Simulation summary

## Hf₂MnRh (space group P4/mmm)
r²SCAN results
heat of formation: -0.58 eV per atom

## GaClBrI (space group P2₁/m)
r²SCAN+D3(BJ) results
heat of formation: -1.01 eV per atom

## GaAl3AsSb3 (space group P3m1)
LDA results
heat of formation: -0.20 eV per atom

## GdOF (space group P4/nmm)
HSE06 results
heat of formation: -3.81 eV per atom
expt.: GdOF (R-3m): formation enthalpy -4.148 eV/atom (powder, 298 K, oxide melt drop solution calorimetry)

## Nb₂GaC (space group R3m)
PBEsol results
heat of formation: -0.61 eV per atom

## In2ZrF6 (space group P-3m1)
r²SCAN+rVV10 results
heat of formation: -3.04 eV per atom

## SrSb2HfO6 (space group R3)
BLYP results
remark: doubtful: it includes the strain energy of another functional's geometry
heat of formation: -2.30 eV per atom

## LaCuP (space group P63/mmc)
HSE06 results
remark: doubtful: it includes the strain energy of another functional's geometry
heat of formation: -1.13 eV per atom

## CuHg₂AlTe₄ (space group I4̄2m)
r²SCAN results
heat of formation: -0.30 eV per atom

## Pt₂AgB (space group R3m)
PET-OMat-S (machine-learned potential) results
heat of formation: -0.11 eV per atom

## Hf₃ZrO₈ (space group P1)
r²SCAN+D3(BJ) results
remark: doubtful: it includes the strain energy of another functional's geometry
heat of formation: -3.82 eV per atom

## PdAl₂ (space group P6̄2m)
PBEsol results
heat of formation: -0.61 eV per atom